Calculated properties

Task: estimate the PBEsol result for MoAsP in P1.
Answer: E_f -0.43 eV atom⁻¹

Q: What does r²SCAN+D3(BJ) give for a sheet of TiTe2 in P63mc (1 layer)?
A: The average nearest-neighbor distance ⟨dNN⟩ is 2.768 Å, the geometric thickness (center to center of the outermost atoms) is 3.434 Å and the unit cell dimension a is 3.760 Å.

Task: estimate the HSE06 result for a neutral Au vacancy in Mg3Pt2Au in P4/mmm (54-atom cell) (remark: doubtful).
Answer: density of electronic states g(E) within roughly 0.4 eV on either side of the Fermi level 0.209 states/eV per atom

Task: estimate the r²SCAN result for an intermetallic TiCu₃Al₂(101̄0) slab in P6₃/mmc, #194 (film thickness 7.1 Å).
Answer: workfunction 4.34 eV

Task: estimate the r²SCAN result for titanium molybdenum selenide (Ti₅MoSe₈) in P1̄, #2 (closely spaced dopants).
Answer: d_min(Mo–Mo) 2.821 Å

Q: What does r²SCAN give for W3RuIr2 in P4/mmm?
A: The mean atomic volume is 14.8 Å³ per atom.

Q: What does HSE03 give for a Ga dopant on a Sn site (Ga_Sn) in intermetallic Ti₂Sn in Cmcm, #63 (substituted fraction x = 1/12)?
A: The density of electronic states g(E) within roughly 0.4 eV on either side of the Fermi level is 0.837 states/eV per atom.

Q: What does r²SCAN give for intermetallic Fe₂Pd₃Ni in C2/m, #12?
A: The density of electronic states g(E) within roughly 0.2 eV on either side of the Fermi level is 0.703 states/eV per atom, the spin polarization P close to the Fermi level is -66.03 %, the GH is 67.85 GPa, the E_Hill is 181.0 GPa, the largest atomic spin magnetic moment is 3.453 Bohr magnetons and the Poisson's ratio from the Hill-averaged bulk and shear moduli is 0.334.

Q: What does Stillinger-Weber (force field) give for CdZnS2 in I-42d?
A: The GH is 34.01 GPa, the E_Hill is 88.11 GPa, the second-order elastic constant C11 is 110.8 GPa, the second-order elastic constant C12 is 54.72 GPa, the second-order elastic constant C13 is 51.94 GPa and the second-order elastic constant C33 is 107.5 GPa.

Q: What does LDA give for an isolated sheet of Li₂SeI₆ in R3̄, #148 (2 layers thick)?
A: The ionization potential is 6.48 eV.

Task: estimate the MACE-MPA-0 (machine-learned potential) result for intermetallic WCo₄Al in P3̄m1, #164 (remark: without LO-TO splitting).
Answer: maximum zone-center phonon frequency (no LO-TO splitting) 335 cm-1

Q: What does PBEsol give for a Zn dopant on a Cr site (Zn_Cr) in potassium chromium sulfide (KCrS₂) in R3m, #160 (substituted fraction x = 1/7)?
A: The total magnetization of the cell is 17 Bohr magnetons and the largest atomic spin magnetic moment is 2.707 Bohr magnetons.

Q: What does rVV10 give for intermetallic Ti₂Pt₆Cu₃Ag in Cm, #8?
A: The calculated band gap is 0.00 eV.

Q: What does HSE06 give for an intermetallic Mn₃FeNi₂(110) slab in P4/mmm, #123 (film thickness 4.0 Å)?
A: The magnetic moment is 2.82 Bohr magnetons per atom.

Task: estimate the r²SCAN result for an intermetallic Ag₄Al₃(112̄0) slab in R3m, #160 (film thickness 4.4 Å).
Answer: average nearest-neighbor distance ⟨dNN⟩ 2.685 Å, slab thickness between the outermost nuclei 2.935 Å and minimum nearest-neighbour distance 2.620 Å

Q: What does WC give for the (100) surface plane of lanthanum cobalt telluride (La₄CoTe₂) in I4/mmm, #139 (film thickness 12.1 Å) (remark: doubtful: it includes the strain energy of another functional's geometry)?
A: The surface energy per unit area is 0.73 J/m².

Q: What does PBEsol+DMFT give for potassium technetium chloride (KTcCl₃) in Cc, #9?
A: The maximum dynamically screened moment of a d shell in the paramagnetic state is 0.040 Bohr magnetons and the max. instantaneous d moment is 1.530 Bohr magnetons.

Q: What does r²SCAN+SOC give for intermetallic Mg₂Pd₂In₃ in C2/m, #12 (remark: doubtful: it includes the strain energy of another functional's geometry)?
A: The E_f is -0.47 eV atom⁻¹.

Task: estimate the WC result for an intermetallic Fe₂Co₃(0001) slab in R3̄m, #166 (film thickness 12.1 Å) (remark: doubtful: it includes the strain energy of another functional's geometry).
Answer: surface energy per unit area 2.97 J/m²

Task: estimate the MACE-MPA-0+D3(BJ) (machine-learned potential) result for a Ba dopant on a K site (Ba_K) (next to 4 F and 2 H) in K₂HF in P4/mmm, #123 (substituted fraction x = 1/16).
Answer: substitution energy 0.11 eV

Q: What does LDA give for a P dopant on a S site (P_S) in Pb₆S₂Se₃Te in C2/m, #12 (dopant: P, 12.5%)?
A: The calculated maximum bandgap in the neighbourhood of the Fermi energy is 0.263 eV and the calculated HOMO-LUMO energy gap ΔEHL is 0.000 eV.

Task: estimate the TM result for a neutral B vacancy (site 3 of 6) in B3N2As in P3m1 (48-atom cell).
Answer: density of electronic states g(E) within roughly 0.4 eV on either side of the Fermi level 0.055 states/eV per atom

Task: estimate the PBEsol+D3(BJ) result for HgZn₄S₄Se in Imm2, #44 (remark: doubtful: it includes the strain energy of another functional's geometry).
Answer: E_f -0.67 eV atom⁻¹

Task: estimate the HSE06 result for the (001) surface plane of rubidium mercury bromide (RbHgBr₃) in C2/m, #12 (film thickness 10.2 Å).
Answer: ionization potential 7.17 eV

Q: What does LDA give for In₂Al₄Te₅Se in Cm, #8 (remark: doubtful: it includes the strain energy of another functional's geometry)?
A: The E_f is -0.37 eV atom⁻¹.

Q: What does HSEsol give for orthorhombic CuGeO₃ in Pmma, #51 (remark: not the ground state)?
A: The calculated maximum bandgap in the neighbourhood of the Fermi energy is 3.205 eV, the calculated HOMO-LUMO energy gap ΔEHL is 3.205 eV and the largest atomic spin magnetic moment is 0.743 Bohr magnetons.
Experiment gives CuGeO3 (Pmma) a band gap of 3.5 eV (orthorhombic chain germanate, optical absorption).

Task: estimate the r²SCAN+D3(BJ)-ATM result for P substituting for O (next to 1 Te) in Bi6TeO12 in R-3 (1 in 24).
Answer: substitution energy 4.84 eV

Task: estimate the SOGGA result for a Ti₄CO(110) slab in I4₁md, #109 (film thickness 7.4 Å).
Answer: density of electronic states g(E) within roughly 0.2 eV on either side of the Fermi level 1.273 states/eV per atom

Q: What does HSE06 give for Pt₃TeSSe₄ in P3, #143?
A: The density of electronic states g(E) within roughly 0.4 eV on either side of the Fermi level is 0.125 states/eV per atom.

Q: What does rVV10 give for NiTeS in P3m1, #156?
A: The mean atomic volume is 19.6 Å³ per atom.

Task: estimate the r²SCAN result for a neutral vacant Ba site (Va_Ba) in intermetallic BaZrIr in P4/nmm, #129 (24-atom supercell).
Answer: mean outward NN displacement Δr around the defect -0.068 Å and displacement d_max of the most displaced host atom 0.282 Å

Q: What does PBEsol give for sodium iridium oxide (Na₂IrO₄) in C2/m, #12?
A: The density of electronic states g(E) within roughly 0.2 eV on either side of the Fermi level is 0.577 states/eV per atom, the spin polarization P close to the Fermi level is 73.89 % and the largest atomic spin magnetic moment is 0.474 Bohr magnetons.